DFT results

Formula, Symmetry, experiment, Functional, Result
ZrTa2B4, "Immm, No. 71", -, r²SCAN, density 10.91 g/cc; energy above the convex hull of competing phases 28 meV atom⁻¹; cohesive energy Ec 7.56 eV per atom; D(EF) 0.14 per eV per atom
AgZnGaTe3, "I-42d, No. 122", -, HSE, net magnetic moment μ 0.00 Bohr magnetons per atom
Mg2ZrSn, "P4/nmm, No. 129", -, r²SCAN, volume 23.0 A^3/atom
Hf5N4(001) surface, "I4/m, No. 87", -, r²SCAN, H2 adsorption energy ΔE_ads in the molecular state from r2SCAN -0.19 eV
fersmite (calcium metaniobate), -, volume = 12.41 Å³/atom (diffraction), r2SCAN+rVV10, volume 12.4 A^3/atom
CdGa4As4S, "R3m, No. 160", -, r²SCAN, density 5.16 g/cc; energy above the convex hull of competing phases 8 meV atom⁻¹; cohesive energy Ec 3.19 eV per atom
Hf4Al2CN, "P-3m1, No. 164", -, r²SCAN, net magnetic moment μ 0.00 Bohr magnetons per atom
LaHf2Ir2, I4/mmm, -, r²SCAN, net magnetic moment μ 0.00 Bohr magnetons per atom